DFT results

Calculations on rutile TiO$_2$ (-0.5% biaxial strain in the (001) plane) with GFN1-xTB (tight binding) yield a calculated electronic band gap of 1.48 eV. Experimentally, unstrained TiO2 (rutile, P42/mnm) has a band gap of 3.06 eV (direct).
Calculations on PbHgAuP$_2$ (space group Cm) (-2.4% uniaxial strain along [001]) with DFT (PBEsol) yield a calculated electronic band gap of 0.00 eV.
Calculations on ordered In$_{0.8}$Ga$_{0.2}$P$_{0.4}$As$_{0.6}$ (space group Imm2) (+3% biaxial strain in the (100) plane) with HSE06 hybrid DFT (remark: doubtful: the step to a band edge, which was taken from another method's bands, may not hold here) yield a calculated electronic band gap of 0.00 eV.
With DFT (PBEsol), we obtain for HfZr2O6 (space group Immm) a calculated electronic band gap of 3.42 eV.
With HSEsol, we obtain for SnCdO$_2$ (space group P4/nmm) a calculated electronic band gap of 1.64 eV.
Calculations on ordered SnS$_{0.25}$Se$_{0.25}$Te$_{0.5}$ (space group Pm) (+0.8% biaxial strain in the (001) plane) with GLLB-SC yield a calculated electronic band gap of 1.08 eV.
Calculations on Si$_5$C$_3$Ge$_2$ (space group Cm) with DFT (PBEsol) yield a calculated electronic band gap of 0.00 eV.
With AM05+U, we obtain for tetragonal SrTiO3 (space group I4/mcm) (-3% biaxial strain in the (001) plane, other dimensions held) a calculated electronic band gap of 2.53 eV. Experiment gives unstrained SrTiO3 (perovskite, I4/mcm) a band gap of 3.26 eV (single crystal, 3 K, optical absorption).
With HSE06@PBE, we obtain for Ge$_2$SiN$_4$ (space group Imma) (-2% biaxial strain in the (001) plane) a calculated electronic band gap of 3.38 eV.
Calculations on ordered CuI$_{0.25}$Cl$_{0.75}$ (space group P$\bar{4}$3m) with GFN1-xTB (tight binding) yield a calculated electronic band gap of 1.82 eV.
With HSE06 hybrid DFT, we obtain for SnSi$_2$Ge$_3$ (space group Imm2) (-3% uniaxial strain along [010], other dimensions held) a calculated electronic band gap of 0.69 eV.
Calculations on Nb$_2$O$_5$ (space group I4/mmm) with DFT-LDA yield a calculated electronic band gap of 0.99 eV. In experiments on Nb2O5 (phase not stated), the band gap is 3.4 eV (approximate).
Calculations on ZnPbS$_2$ (space group R3m) with DFT-LDA yield a calculated electronic band gap of 0.45 eV.
Calculations on ordered Cs$_{0.5}$Na$_{0.5}$PbF$_3$ (space group R3) with WC yield a calculated electronic band gap of 3.74 eV.
With DFT (PBEsol), we obtain for NbMo$_2$ZrN$_4$ (space group Cmmm) a calculated electronic band gap of 0.00 eV.
With LDA (VWN), we obtain for ordered In$_{0.5}$Ga$_{0.5}$S$_{0.5}$Se$_{0.5}$ (space group R3m) a calculated electronic band gap of 0.56 eV.